LiAg2(0001) slab (P-3m1, #164), 6.9-Å-thick slab by r2SCAN -> calculated band gap 0.00 eV
Bi2OS2 (P4/nmm, #129), sheet, N = 2 layers by HSE06@PBE -> calculated band gap 1.05 eV; vs experimental value: bulk Bi2OS2 (tetragonal layered, CeOBiS2 type, P4/nmm): band gap 0.99 eV (powder, diffuse reflectance)
zinc-blende ZnSe(110) slab (F-43m, #216), 12.0-Å-thick slab by LDA -> calculated band gap 1.55 eV; vs experimental value: bulk ZnSe (zincblende, F-43m): band gap 2.67 eV
CdInAlO4 (R3m, #160) by PBEsol -> calculated band gap 1.03 eV
Co4Si3Ge (R3) by PBE -> calculated band gap 0.00 eV
PdNiGe(001) slab (P4/nmm, #129), 12.6-Å-thick slab by PBEsol -> calculated band gap 0.00 eV
Y2ScAlO6 (R3, #146) by B3LYP -> calculated band gap 6.71 eV
ordered Ga0.25Al0.75N(010) slab (Cm, #8), 7.8-Å-thick slab by HSE06@PBE -> calculated band gap 3.74 eV; vs experimental value: Ga0.25Al0.75N (alloy, wurtzite, P63mc): band gap 5.25 eV (film, 300 K, deep-UV photoluminescence)
Al3InPAs3 (Pmm2) by PBE -> calculated band gap 1.38 eV
ordered Hf0.5Zr0.5O2(100) slab (Pmmn, #59), 5.4-Å-thick slab by GLLB-SC -> calculated band gap 5.31 eV
cobalt disilicide, (110) film, ca. 9 Å thick, outermost silicon exchanged for vanadium by optB88-vdW -> calculated band gap 0.00 eV
CsYCdTe2Se (Cmcm) by HSE06@PBE -> calculated band gap 2.34 eV
Bi3SbTe6 (Cm, #8) by PBEsol+D3(BJ) -> calculated band gap 0.36 eV
PtSeTe (P3m1), (11-20) surface, 9.8 Å film by PBEsol -> calculated band gap 0.00 eV
aluminum monoselenide (C2/m, #12), sheet, N = 3 layers by HSE06@PBE -> calculated band gap 2.07 eV
ScYAl2N4 (P3m1, #156) by PBE0 -> calculated band gap 3.99 eV
Hf3C2N (I4/mmm), (110) surface, 9.1 Å film by r2SCAN -> calculated band gap 0.00 eV
SnSeS (Imma) by HSE06@PBE -> calculated band gap 1.05 eV; vs experimental value: SnSeS (alloy, P-3m1): band gap 1.59 eV (nanostructure, diffuse reflectance)
ordered AlAs0.375P0.125Sb0.5 (I-4m2, #119) by PBE -> calculated band gap 0.70 eV
ordered PbS0.8Se0.2(100) slab (C2/m, #12), 18.5-Å-thick slab by PBE -> calculated band gap 0.69 eV
MgZnHgTe3 (Imm2, #44) by HSE03 -> calculated band gap 1.36 eV
NbS2Br2 (C2/m, #12) by HSE06 -> calculated band gap 2.31 eV
BaPtSi3 (I4mm, #107) by RPBE -> calculated band gap 0.00 eV; vs experimental value: band gap 0 eV (a metal, no gap)
Gd2O2Se (I4/mmm) by PBEsol -> calculated band gap 1.88 eV; vs experimental value: Gd2O2Se (P-3m1): band gap 3.6 eV (powder)